compound & space group & case & theory & remark & net moment [μB/atom] & measured \\
\hline
Mn$_2$PbCl$_6$ & P$\bar{3}$1m & -1% uniaxial strain along [0001] & HSE06 & - & 1.1 & - \\
TiRbBr$_3$ & P6$_3$/mmc & -2.4% biaxial strain in the (11-20) plane & HSE06 & doubtful: the k-mesh, or the interpolation on it, may be too coarse & 0.2 & - \\
CoScC & P4$_2$/mmc & spins alternating (100) planes & LDA & doubtful & 0.0 & - \\
CoMnGe & P6$_3$/mmc & -1.5% uniaxial strain along [11-20] & SOGGA & - & 0.9 & unstrained CoMnGe (Ni2In type, P63/mmc): saturation moment per atom = 0.92 μB (approximate) \\
iron palladium (FePd) & Pm$\bar{3}$m & - & vdW-DF-cx & not the ground state & 1.7 & Fe0.5Pd0.5 (alloy, Fm-3m): saturation moment per atom = 1.586 μB \\
CoNb$_2$ & P$\bar{3}$m1 & - & r²SCAN & - & 0.5 & - \\
NiPt$_6$Fe & P4/mmm & +4.5% biaxial strain in the (001) plane & r²SCAN & - & 0.2 & - \\
Fe$_2$RuBa$_3$O$_9$ & P$\bar{3}$m1 & - & r²SCAN & - & 0.8 & - \\